Simulation summary

SiC (P3m1, trigonal) (+1.2% biaxial strain in the (10-10) plane) was studied in EDIP (force field), where its E_strain equals 4.495 meV atom⁻¹ and its mean in-plane stress σ_∥ (positive = tensile) equals 5.698 GPa.
LaIn6 (P4/nbm, tetragonal) (+1.5% uniaxial strain along [100]) was studied in PBEsol, where its lattice parameter c equals 8.517 angstrom, its volumetric mass density equals 7.363 g/cm^3, its mean nearest-neighbour distance equals 2.926 angstrom, its shortest In nearest-neighbour distance equals 2.741 angstrom, its maximum first-shell In–neighbour separation r_max equals 3.491 angstrom and its average lateral strain equals -0.273 %.
Within PBE, a sheet of Ti4SeS7 (+0.75% uniaxial strain along a shortest lattice vector) is found to have a work function Φ of 5.6 eV.
Within SevenNet-l3i5 (machine-learned potential), CdZnSn2O6 (R3, rhombohedral) (+1.5% biaxial strain in the (10-10) plane, other dimensions held) is found to have an E_strain of 4.675 meV atom⁻¹ and a mean in-plane stress σ_∥ (positive = tensile) of 3.712 GPa.
Within PET-OMAD-S (machine-learned potential), a sheet of SnGeSe4 (remark: without LO-TO splitting) is found to have an ω_max(Γ) of 271 1/cm.
Within PBEsol, BaVS3 (P63/mmc, hexagonal) is found to have a mean atomic volume of 21 Å^3/atom. In experiments on it, the volume is 22.06 Å³/atom (diffraction).
LiFeF4 (I41/amd, tetragonal) was studied in mBJ (remark: not the ground state; doubtful), where its hole effective mass (harmonic mean over directions) equals 3.362 m₀.
Lu2CoRu5B4 (Cmmm) (-1% biaxial strain in the (010) plane) was studied in PET-OMAD-S (machine-learned potential), where its E_strain equals 2.428 meV atom⁻¹ and its mean in-plane stress σ_∥ (positive = tensile) equals -3.027 GPa.
W2Re (Fmmm, orthorhombic) (-1% biaxial strain in the (001) plane) was studied in SevenNet-l3i5 (machine-learned potential), where its mean atomic volume equals 16 Å^3/atom.
Within PBE, HfSiO4 (Cmmm, orthorhombic) (+2.4% biaxial strain in the (001) plane) is found to have a maximum first-shell Hf–neighbour separation r_max of 2.179 angstrom and an out-of-plane strain normal to (001) of -1.404 %.
In2GaNAs2 (Imm2, orthorhombic) was studied in PBE, where its E_form equals 0.0 eV atom⁻¹.
Within PBE, SrBaHf2O6 (P4/mmm, tetragonal) (+1.6% biaxial strain in the (110) plane, other dimensions held) is found to have a mean nearest-neighbour distance of 2.270 angstrom, a shortest Ba nearest-neighbour distance of 2.948 angstrom and a maximum first-shell Ba–neighbour separation r_max of 3.025 angstrom.
Within r²SCAN, MnFe3 (C2/m, monoclinic) (remark: doubtful: it includes the strain energy of another functional's geometry) is found to have an E_form of 0.3 eV atom⁻¹.
Within rigid-ion Morse (force field), MgZn2O3 (Imm2) is found to have a mean atomic volume of 12 Å^3/atom.
Within r²SCAN, CaLuAl4Ge4 (P2/m) (on the lattice of SrLuAl4Ge4) is found to have a computed electronic band gap of 0.0 eV.
SrSbSe2F (P4/nmm) (-2.4% biaxial strain in the (001) plane) was studied in PBE+D3(BJ), where its E_strain equals 11.28 meV atom⁻¹ and its mean in-plane stress σ_∥ (positive = tensile) equals -3.248 GPa.
Within r²SCAN, Mn3SnO (R-3m) (remark: doubtful: it includes the strain energy of another functional's geometry) is found to have an E_form of -0.6 eV atom⁻¹.
ilmenite TiFeO3 (R-3, rhombohedral) was studied in PBE, where its density of states within about 0.2 eV of the Fermi energy equals 0.390 states/eV per atom, its near-E_F spin polarization equals -100 % and its maximum spin magnetic moment on a single atom equals 3.552 μ_B. As measured, it has an ordered moment of 4 μB (ilmenite, for Fe).
CaMgAsI (Pmm2) was studied in PBE, where its lattice parameter a equals 4.541 angstrom, its length of lattice vector b equals 4.788 angstrom, its lattice parameter c equals 6.864 angstrom, its volumetric mass density equals 2.962 g/cm^3 and its mean nearest-neighbour distance equals 2.757 angstrom.
HfVTi2O8 (P422, tetragonal) (on the lattice of HfZrTi2O8) was studied in PBE (remark: doubtful: the gap is so narrow that the bands may be crossed or inverted), where its computed electronic band gap equals 0.1 eV.
MgCdCu2O4 (Pm, monoclinic) was studied in MACE-MPA-0 (machine-learned potential), where its B_0 equals 106 GPa.
cubic double perovskite La2MnCoO6 was studied in r²SCAN, where its density of states within about 0.2 eV of the Fermi energy equals 0.458 states/eV per atom, its near-E_F spin polarization equals -99.93 % and its maximum spin magnetic moment on a single atom equals 2.985 μ_B.
Within MACE-MPA-0 (machine-learned potential), In2PSb (P3m1, trigonal) (on the lattice of In2PAs) (remark: without LO-TO splitting) is found to have an ω_max(Γ) of 321 1/cm.
Within PBE+D3, Se (C2/m, monoclinic) (remark: doubtful: the k-mesh, or the interpolation on it, may be too coarse) is found to have a density of states within about 0.2 eV of the Fermi energy of 0.280 states/eV per atom.